{"compound": "Mo₈RuMg₂₃O₄₈", "space_group": "R3", "method": "HSE06 hybrid DFT", "E_form [eV per atom]": -2.39}
{"compound": "terbium pyrogermanate (Tb₂Ge₂O₇)", "space_group": "P1", "method": "r2SCAN+rVV10", "E_form [eV per atom]": -2.89}
{"compound": "V3Si5As", "space_group": "C2", "method": "r2SCAN+rVV10", "E_form [eV per atom]": -0.42}
{"compound": "NbTi₃LaN₅", "space_group": "Pmm2", "method": "r2SCAN meta-GGA", "E_form [eV per atom]": -1.69}
{"compound": "Co2NbAl", "space_group": "I4/mmm", "method": "r2SCAN meta-GGA", "E_form [eV per atom]": -0.40}
{"compound": "AgVO₄H₂", "space_group": "C2/c", "method": "r2SCAN+rVV10", "E_form [eV per atom]": -1.49}
{"compound": "trinickel boride (Ni₃B)", "space_group": "Pnma", "method": "revTPSS", "E_form [eV per atom]": -0.28, "measured": "formation enthalpy = -88.9 kJ/mol (orthorhombic, 298 K)"}
{"compound": "In₇Pd₁₆Zr₆", "space_group": "Fm-3m", "method": "r2SCAN meta-GGA", "E_form [eV per atom]": -0.61}
{"compound": "GaNi₆Ge₂Sb", "space_group": "Pmc2₁", "method": "r2SCAN meta-GGA", "E_form [eV per atom]": -0.27}
{"compound": "Zr₃PbC₂Bi", "space_group": "P2/m", "method": "r2SCAN meta-GGA", "E_form [eV per atom]": -0.75}
{"compound": "Mg₁₅CaO₁₆", "space_group": "Cmmm", "method": "HSE06 hybrid DFT", "E_form [eV per atom]": -2.78}
{"compound": "Ta₈LaC₈", "space_group": "Cmmm", "method": "r2SCAN meta-GGA", "E_form [eV per atom]": -0.52}
{"compound": "TeSe₃O", "space_group": "P1", "method": "r2SCAN+rVV10", "E_form [eV per atom]": -0.23}
{"compound": "ThCo₁₅Zn₇CuS₃₂", "space_group": "R3m", "method": "r2SCAN meta-GGA", "E_form [eV per atom]": -0.69}
{"compound": "BiCa₃I₃", "space_group": "Pmmm", "method": "r2SCAN+rVV10", "E_form [eV per atom]": -1.59}
{"compound": "ordered OsGe₀.₂₅Si₀.₇₅", "space_group": "R3", "method": "r2SCAN meta-GGA", "E_form [eV per atom]": -0.24}
{"compound": "Ni₃Mg₁₀O₁₆", "space_group": "Cm", "method": "HSE06 hybrid DFT", "E_form [eV per atom]": -2.15}
{"compound": "ReSc₄Lu₂N₈", "space_group": "C2/m", "method": "r2SCAN meta-GGA", "E_form [eV per atom]": -1.63}
{"compound": "MgK₄Si₂Se₂", "space_group": "P-42m", "method": "r2SCAN+rVV10", "E_form [eV per atom]": -0.73}
{"compound": "bismuth selenoiodide (BiSeI)", "space_group": "Pnma", "method": "rev-vdW-DF2", "E_form [eV per atom]": -0.42, "measured": "formation enthalpy = -102.7 kJ/mol (powder, 298 K, EMF of concentration cells)"}
{"compound": "ZnRhLaSi₂", "space_group": "I-4m2", "method": "r2SCAN meta-GGA", "E_form [eV per atom]": -0.80}
{"compound": "MoO₅P", "space_group": "P4/n", "method": "r2SCAN+U", "E_form [eV per atom]": -2.25}
{"compound": "Ca₁₀Sb₂Te₇", "space_group": "I-4m2", "method": "r2SCAN+rVV10", "E_form [eV per atom]": -1.70}
{"compound": "LaNbO4", "space_group": "I41/amd", "method": "r2SCAN+rVV10", "E_form [eV per atom]": -3.37}
{"compound": "CaBaSiO₄", "space_group": "P3", "method": "r2SCAN meta-GGA", "E_form [eV per atom]": -3.28}
{"compound": "WMn3B4", "space_group": "Pm", "method": "r2SCAN meta-GGA", "E_form [eV per atom]": -0.44}
{"compound": "Al₁₈Ga₃Nb₅", "space_group": "Cmmm", "method": "r2SCAN meta-GGA", "E_form [eV per atom]": -0.33}
{"compound": "CuRbSe", "space_group": "Pnma", "method": "r2SCAN+rVV10", "E_form [eV per atom]": -0.79}
{"compound": "Be₂CaN₂", "space_group": "P4/mbm", "method": "r2SCAN meta-GGA", "E_form [eV per atom]": -1.25}
{"compound": "Zn₃Pd₄Ca₂", "space_group": "Cmce", "method": "r2SCAN meta-GGA", "E_form [eV per atom]": -0.66}
{"compound": "In6Ga7BiP14", "space_group": "R3", "method": "r2SCANh", "E_form [eV per atom]": -0.35}
{"compound": "Ca₉Ge₂S₈", "space_group": "Cm", "method": "r2SCAN meta-GGA", "E_form [eV per atom]": -2.08}